First-principles data

| crystal | space group | functional | result | expt. |
|---|---|---|---|---|
| tetragonal Y2Ni3PdGe4 | P-4m2, no. 115 | r²SCAN | Drude plasma frequency in the a direction 5.1 eV; plasma frequency ωp along c 4.1 eV | - |
| SrMg2Pd | Cmcm | r²SCAN | plasma energy ħω_p 4.5 eV; root mean square electron velocity on the Fermi surface 0.58 ×10⁶ m/s; ħω_ln 12 meV; coupling-weighted RMS phonon energy 17 meV; λ⟨ω²⟩ 87 meV²; median phonon energy weighted by α²F(ω)/ω 12 meV | - |
| tetragonal Sc3Ni2Ga | P4/mmm, no. 123 | r²SCAN | plasma energy ħω_p 5.0 eV; root mean square electron velocity on the Fermi surface 0.51 ×10⁶ m/s; electronic density of states N(EF) for both spin directions 0.60 per eV per atom; electron-phonon coupling parameter λep 0.42; transport e-ph coupling strength (λtr) 0.49; phonon energy at 50% of the integrated transport EPC strength λtr 10 meV | - |
| tetragonal DyNi2B2C | I4/mmm, no. 139 | r²SCAN | Drude plasma frequency in the a direction 5.0 eV; plasma frequency ωp along c 4.4 eV | - |
| tetragonal BaZn2Sn2 | P4/nmm, no. 129 | r²SCAN | plasma energy ħω_p 4.7 eV; root mean square electron velocity on the Fermi surface 0.96 ×10⁶ m/s; electronic density of states N(EF) for both spin directions 0.23 per eV per atom; electron-phonon coupling parameter λep 0.37; transport e-ph coupling strength (λtr) 0.39; phonon energy at 50% of the integrated transport EPC strength λtr 8.6 meV | - |
| hexagonal LuCuIn | P-62m, no. 189 | r²SCAN | plasma energy ħω_p 4.1 eV; root mean square electron velocity on the Fermi surface 0.65 ×10⁶ m/s; electronic density of states N(EF) for both spin directions 0.31 per eV per atom; electron-phonon coupling parameter λep 0.25; transport e-ph coupling strength (λtr) 0.32; phonon energy at 50% of the integrated transport EPC strength λtr 11 meV | - |
| tetragonal Rh5Zn4Ga | P4/mmm, no. 123 | r²SCAN | Drude plasma frequency in the a direction 6.7 eV; plasma frequency ωp along c 5.5 eV | - |
| orthorhombic Mg2Ru5B4 | Pbam, no. 55 | GGA-PBEsol | Drude plasma frequency in the a direction 2.4 eV; plasma energy ħω_p in the b direction 3.0 eV; plasma frequency ωp along c 3.9 eV | - |
| orthorhombic LaPdGe2 | Cmcm, no. 63 | r²SCAN | plasma energy ħω_p 4.4 eV; root mean square electron velocity on the Fermi surface 0.68 ×10⁶ m/s; electronic density of states N(EF) for both spin directions 0.34 per eV per atom; electron-phonon coupling parameter λep 0.49; transport e-ph coupling strength (λtr) 0.48; phonon energy at 50% of the integrated transport EPC strength λtr 11 meV | - |
| MnP-type ZrTe | Pnma, no. 62 | r²SCAN | plasma energy ħω_p 2.0 eV; root mean square electron velocity on the Fermi surface 0.31 ×10⁶ m/s; electronic density of states N(EF) for both spin directions 0.39 per eV per atom; electron-phonon coupling parameter λep 0.28; transport e-ph coupling strength (λtr) 0.28; phonon energy at 50% of the integrated transport EPC strength λtr 15 meV | - |
| orthorhombic La2Rh5B4 | Fmmm, no. 69 | r²SCAN | Drude plasma frequency in the a direction 2.2 eV; plasma energy ħω_p in the b direction 3.7 eV; plasma frequency ωp along c 1.9 eV | - |
| tetragonal Cu2PSe4 | I-42m, no. 121 | r²SCAN | plasma energy ħω_p 2.4 eV; root mean square electron velocity on the Fermi surface 0.21 ×10⁶ m/s; electronic density of states N(EF) for both spin directions 1.12 per eV per atom; electron-phonon coupling parameter λep 0.55; transport e-ph coupling strength (λtr) 0.56; phonon energy at 50% of the integrated transport EPC strength λtr 10 meV | - |
| hexagonal ThNiIn | P-62m, no. 189 | PBEsol with spin–orbit coupling | Drude plasma frequency in the a direction 2.3 eV; plasma frequency ωp along c 3.4 eV | - |
| Ca3Zn3Al | Cmcm | r²SCAN | plasma energy ħω_p 3.5 eV; root mean square electron velocity on the Fermi surface 0.45 ×10⁶ m/s; electronic density of states N(EF) for both spin directions 0.54 per eV per atom; electron-phonon coupling parameter λep 0.34; transport e-ph coupling strength (λtr) 0.36; phonon energy at 50% of the integrated transport EPC strength λtr 15 meV | - |
| orthorhombic Sc2RhCuGa4 | Amm2, no. 38 | r²SCAN | plasma energy ħω_p 3.9 eV; root mean square electron velocity on the Fermi surface 0.49 ×10⁶ m/s; ħω_ln 15 meV; coupling-weighted RMS phonon energy 18 meV; λ⟨ω²⟩ 120 meV²; median phonon energy weighted by α²F(ω)/ω 16 meV | - |
| orthorhombic SrPdIn2 | Cmcm, no. 63 | r²SCAN | Drude plasma frequency in the a direction 4.2 eV; plasma energy ħω_p in the b direction 3.8 eV; plasma frequency ωp along c 5.0 eV | - |
| orthorhombic TaTe3 | Cmcm, no. 63 | r²SCAN | Drude plasma frequency in the a direction 4.4 eV; plasma energy ħω_p in the b direction 1.1 eV; plasma frequency ωp along c 3.0 eV | - |
| D022 HfAl3 | - | PBEsol with spin–orbit coupling | Drude plasma frequency in the a direction 4.9 eV; plasma frequency ωp along c 4.5 eV | - |
| PtSi | I4/mcm | PBEsol with spin–orbit coupling | plasma energy ħω_p 2.8 eV; root mean square electron velocity on the Fermi surface 0.62 ×10⁶ m/s; electronic density of states N(EF) for both spin directions 0.16 per eV per atom; electron-phonon coupling parameter λep 0.19; transport e-ph coupling strength (λtr) 0.18; phonon energy at 50% of the integrated transport EPC strength λtr 11 meV | PtSi (Pnma): plasma energy 3.69 eV (film, IR ellipsometry) |
| monoclinic Sc6SiSe5 | C2/m, no. 12 | r²SCAN | plasma energy ħω_p 3.7 eV; root mean square electron velocity on the Fermi surface 0.46 ×10⁶ m/s; electronic density of states N(EF) for both spin directions 0.51 per eV per atom; electron-phonon coupling parameter λep 0.30; transport e-ph coupling strength (λtr) 0.35; phonon energy at 50% of the integrated transport EPC strength λtr 21 meV | - |
| rhombohedral Sc8C3N | R-3m, no. 166 | r²SCAN | plasma energy ħω_p 2.3 eV; root mean square electron velocity on the Fermi surface 0.30 ×10⁶ m/s; ħω_ln 33 meV; coupling-weighted RMS phonon energy 40 meV; λ⟨ω²⟩ 220 meV²; median phonon energy weighted by α²F(ω)/ω 30 meV | - |
| cubic NaAg2 | Fd-3m, no. 227 | r²SCAN | plasma energy ħω_p 6.1 eV; root mean square electron velocity on the Fermi surface 1.04 ×10⁶ m/s; electronic density of states N(EF) for both spin directions 0.27 per eV per atom; electron-phonon coupling parameter λep 0.21; transport e-ph coupling strength (λtr) 0.19; phonon energy at 50% of the integrated transport EPC strength λtr 9.2 meV | - |
| hexagonal Cu3Sn | P6_3/mmc, no. 194 | r²SCAN | plasma energy ħω_p 7.4 eV; root mean square electron velocity on the Fermi surface 1.08 ×10⁶ m/s; electronic density of states N(EF) for both spin directions 0.25 per eV per atom; electron-phonon coupling parameter λep 0.31; transport e-ph coupling strength (λtr) 0.33; phonon energy at 50% of the integrated transport EPC strength λtr 12 meV | - |
| hexagonal MgNb3S6 | P6_322, no. 182 | r²SCAN | plasma energy ħω_p 2.4 eV; root mean square electron velocity on the Fermi surface 0.36 ×10⁶ m/s; ħω_ln 22 meV; coupling-weighted RMS phonon energy 26 meV; λ⟨ω²⟩ 300 meV²; median phonon energy weighted by α²F(ω)/ω 19 meV | - |